Calculated properties

1. CdNa2Pb (F-43m, #216): PBE average volume per atom 26.4 Å³ per atom; vs measured: volume = 25.22 Å³/atom (diffraction)
2. NaBiF4 (R-3m): PBE0@PBE calculated minimum direct band gap 6.735 eV
3. GeO4Si (Cmmm, #65), (100) slab, film 12.1 angstroms in thickness: PBE+D3(BJ) (remark: doubtful: it includes the strain energy of another functional's geometry) surface energy σ 1.57 J/m2
4. AlGa3O6 (R3, #146), Al-site Hg (Hg_Al), 1 out of 4: PBEsol net spin magnetisation per cell 1 μB, max. atomic spin moment ms 0.177 μB
5. gray tin (tin), substitutional Ga dopant (Ga_Sn), 1 out of 32: PBEsol N(E) within ~0.4 eV of EF 0.112 states/eV per atom
6. trigonal tellurium, +1% biaxial strain in the (0001) plane: PBE+D3(BJ) a-axis lattice constant 4.353 Å; vs measured: unstrained Te (P3221): a = 4.456, c = 5.928 Å (293 K, selected value from a critical compilation)
7. GaS (gallium(II) sulfide) (P6_3mc, #186), 2D sheet, 3 ML: PBE0@PBE calculated minimum direct band gap 3.465 eV; vs measured: bulk GaS (P63/mmc): smallest direct gap = 2.79 eV (powder, diffuse reflectance)
8. BaO2Sr (P4/mmm, #123), (110) slab, film 5.4 angstroms in thickness: HSE06@PBE calculated minimum direct band gap 3.003 eV
9. Cd6SSe5 (Cm, #8): r2SCAN+rVV10 calculated width of the largest electronic gap close to EF 1.073 eV, calculated energy of the lowest unoccupied state relative to the highest occupied state 1.073 eV
10. BiSb3S2Te4 (Cm): PBE+D3(BJ) a-axis lattice constant 7.235 Å, cell length b 4.181 Å, lattice parameter c 19.38 Å
11. MoReS4 (Pmmn, #59), 2D sheet, 2 ML: rev-vdW-DF2 N(E) within ~0.2 eV of EF 0.471 states/eV per atom
12. BiSbI6 (P312), sheet, 1 layer: PBE+D3(BJ) IP 6.20 eV
13. Br3F3Sc2 (R3, #146), 2D sheet, 5 ML: LDA (remark: doubtful) IP 3.86 eV
14. GaIn3PSb3 (Pmm2, #25), neutral Sb-on-P antisite (Sb_P), 32-atom simulation cell: PBE average nearest-neighbor outward relaxation at the defect site 0.203 Å, largest host-atom relaxation distance 0.232 Å
15. WSiC2 (P63mc), Ga substituting for Si, 1 in 8: r2SCAN+D3(BJ)-ATM+SOC (remark: doubtful: it includes the strain energy of another functional's geometry) substitution energy E_sub 1.05 eV
16. CGe3PbSi3 (Cm, #8), (010) slab, film 3.8 angstroms in thickness: MACE-MPA-0 (machine-learned potential) surface energy σ 0.69 J/m2
17. 3R-NbS2 (R3m), sheet, 3 layers: PBE+D3(BJ) energy of cleavage 0.58 J/m2
18. Ru (ruthenium), (111) thin film, approximately 11 Å thick: r2SCAN N(E) within ~0.2 eV of EF 1.192 states/eV per atom
19. hcp platinum (P6_3/mmc, #194), (11-20) slab, film 6.9 angstroms in thickness: PW91 work function φ 5.04 eV; vs measured: Pt (Fm-3m): work function = 5.7 eV
20. Hf3Zr2N5 (R-3m): PBE a-axis lattice constant 3.228 Å, lattice parameter c 39.62 Å
21. Ga3InO6 (Cm, #8): PBE0@PBE calculated band gap 4.06 eV; vs measured: In0.5Ga1.5O3 (alloy, monoclinic beta-Ga2O3 type (dominant), C2/m): band gap = 4.55 eV (film)
22. CN2Nb2V (I4/mmm, #139), (001) slab, film 20.0 angstroms in thickness: PBE+rVV10L calculated band gap 0.00 eV
23. O3PdSr2 (Immm, #71), (001) slab, film 12.7 angstroms in thickness: rev-vdW-DF2 IP 3.11 eV
24. 211 MAX phase AlCTi2, Al-site Zn (Zn_Al), doped with 12.5% zinc: PBEsol N(E) within ~0.4 eV of EF 0.437 states/eV per atom